Simulation summary

Crystal	Symmetry	Case	Functional	Remark	Result	expt.
NiV₂	I4/mmm	-	DFT (r2SCAN)	-	volume per atom 13 Å³/atom	-
NiTe₄Ti₂	P-3m1	-	r²SCAN+rVV10	-	volume per atom 23 Å³/atom	-
NbCu4	P2/m	-	DFT (r2SCAN)	-	density ρ 9.07 g/cc; energy above the convex hull of competing phases 11 meV/atom; E_coh per atom 4.40 eV per atom; N(E_F) 0.28 per eV per atom	-
CCr₃Zn₃	Fd-3m	double counting: fixed, bands: pbesol, kelvin: 600	PBEsol+DMFT at 600 K with a fixed double counting	-	DMFT magnetic-ion character of the band-edge states (lesser of the two edge values, 0 if there is no gap or a broad band defines it) 0.00 %	-
Li3FeN2	Pmma	-	DFT (r2SCAN)	-	shear modulus G 90 GPa; Young modulus 211 GPa	-
Fe₃(OH)₉·H₂O	R3	-	r²SCAN+U+rVV10	-	magnetization M 0.1 μ_B/atom	-
FeLa₂O₆V	C2/m	start: HSE06	spin-polarised G0W0@HSE06 (with r²SCAN+U's spin-orbit coupling added)	-	HSE06+G0W0 band gap with spin-orbit coupling 0.84 eV; conduction band edge spin splitting (HSE06+G0W0 with SOC) 0.73 eV; energy of the lowest unoccupied d state above the CBM (G0W0 on HSE06, with SOC) 0.00 eV	-
Ag₄Fe₂Mo₃O₁₄	R3m	-	r²SCAN+U	-	shear modulus G 15 GPa; Young modulus 43 GPa	-
MnSiY	P4/nmm	-	DFT (r2SCAN)	-	max. atomic moment 3.59 Bohr magnetons; spontaneous magnetization 0.00 T; Fermi-level spin polarization magnitude 0.00 %; energy by which FM order is favored over the best competing order -164 meV per magnetic atom	-
BInSe₅Sn	P-1	-	r²SCAN+rVV10	-	enthalpy of formation -0.4 eV per atom	-
Ca₂FeLaMn₂O₉	P-3c1	-	r²SCAN+U	-	enthalpy of formation -2.7 eV per atom	-
CTa₃Ti	P2₁/m	-	DFT (r2SCAN)	-	density ρ 12.99 g/cc; energy above the convex hull of competing phases 71 meV/atom; E_coh per atom 7.61 eV per atom; N(E_F) 0.80 per eV per atom	-
TlBiFe4O9	Pmc21	-	DFT (r2SCAN)	-	magnetization M 0.0 μ_B/atom	-
Bi₃NiO₆	P1	-	r²SCAN+U+rVV10	the magnetic order is undecided	magnetization M 0.1 μ_B/atom	-
MnN₃Nb₂	C2/m	-	DFT (r2SCAN)	-	density ρ 7.39 g/cc; energy above the convex hull of competing phases 102 meV/atom; E_coh per atom 6.07 eV per atom; N(E_F) 0.07 per eV per atom	-
BBiCrPTe₆	P1	-	r²SCAN+rVV10	-	volume per atom 29 Å³/atom	-
AgAsCu₂S₄	I-4	-	hybrid DFT (HSE06)	-	calculated bandgap 0.9 eV	-
Ge₂O₆Ta	C2	-	DFT (r2SCAN)	-	magnetization M 0.0 μ_B/atom	-
NiSi₂Tc	P4/nmm	-	PET-MAD, harmonic, on a structure that the potential relaxed and DFT didn't	-	MLIP-predicted lowest ω_opt(Γ) (< 0 if imaginary) 69 cm^-1; maximum phonon frequency at Γ from a machine-learned interatomic potential (no NAC) 413 cm^-1; lowest phonon frequency at cell-doubling wavevectors from a machine-learning potential (negative if imaginary) -111 cm^-1; wavenumber of the largest imaginary mode from a machine-learned force field (written as negative, 0 if absent) -111 cm^-1; phonon ω_max (MLIP) 453 cm^-1	-
Cr₂CuO₄	I4₁/amd	-	r²SCAN+U	-	energy gain of the lowest magnetic state found (collinear or noncollinear) over the trial's own order 5.7 meV per magnetic atom; angle between the nearest non-collinear spins 112 deg; noncoplanar stabilization energy relative to the most stable coplanar or collinear spin configuration 0.0 meV per magnetic atom; ΔE = E(FM) − E(lowest order, noncollinear included) 95 meV per magnetic atom	-
F₆Mn₂Sc₂Si	Fd-3m	-	r²SCAN+U, by a search for non-collinear orders	-	total magnetization from a noncollinear calculation 10.00 μB per formula unit	-
Mg4Si2O7(OH)2·H2O	Cm	(001) surface	r²SCAN+rVV10	-	γ_surf 0.7 J/m²	-
GeS	P2₁3	-	DFT (r2SCAN)	-	calculated bandgap 2.3 eV	GeS (Pnma): band gap 1.6 eV
CsPdF4	C2/c	-	DFT (r2SCAN)	-	max. atomic moment 0.45 Bohr magnetons; spontaneous magnetization 0.00 T; energy by which FM order is favored over the best competing order -36 meV per magnetic atom	-
K3PdO2	Pnma	-	DFT (r2SCAN)	-	density ρ 3.20 g/cc; energy above the convex hull of competing phases 35 meV/atom; E_coh per atom 3.10 eV per atom	-
MoN₆Zr₃	Ia-3	-	DFT (r2SCAN)	-	calculated min. direct gap 1.06 eV	-
B8 AlAs	-	no spin	r²SCAN+rVV10	-	volume per atom 18 Å³/atom	AlAs (F-43m): volume 22.67 Å³/atom (diffraction)
Fe₂Ge₇Ru	I4/mmm	(112) surface plane	DFT (r2SCAN)	-	γ_surf 1.1 J/m²	-
N₅ScZr₃	C2/m	-	r²SCAN+rVV10	-	density ρ 5.98 g/cc; energy above the convex hull of competing phases 23 meV/atom; E_coh per atom 7.07 eV per atom	-
LiFe2Ge	Pmmn	(001) surface	DFT (r2SCAN)	-	γ_surf 0.9 J/m²	-
Sr2La2NbAs5	P21/m	no spin	DFT (r2SCAN)	-	volume per atom 29 Å³/atom	-
Sm2MgSnO6	P21/c	-	DFT (r2SCAN)	-	bulk elastic modulus 161 GPa	-